ZrWSi in P3m1
functional: DFT (PBEsol)
calculated energy band gap: 0.00 eV

cubic Pt₃Zn in Pm3̄m, no. 221, using the Pt₃Sn cell parameters
functional: DFT (PBE)
calculated energy band gap: 0.00 eV

antifluorite Rb₂Se in Fm3̄m, no. 225, (001) biaxial strain, ε = +1.5%
functional: HSE06@PBE
calculated energy band gap: 2.59 eV

rocksalt SSc, ε_[001] = +2.4%, uniaxial
functional: optB86b-vdW
calculated energy band gap: 0.00 eV
measured: unstrained SSc (Fm-3m): band gap = 0 eV (a metal, no gap)

trigonal CaMg₂N₂ in P3̄m1, no. 164
functional: hybrid DFT (HSE06)
calculated energy band gap: 3.28 eV
measured: band gap = 3.2 eV (trigonal P-3m1, powder, 300 K, diffuse reflectance)

tetragonal BeHgS₂ in P4̄m2, no. 115
functional: HSE06@PBE
calculated energy band gap: 2.16 eV

rhombohedral AuPt in R3̄m, no. 166
functional: AM05
calculated energy band gap: 0.00 eV
measured: Au0.5Pt0.5 (alloy): band gap = 0 eV (metallic, no gap)

Li8SeS3 in Pm-3m
functional: DFT (PBEsol)
calculated energy band gap: 2.92 eV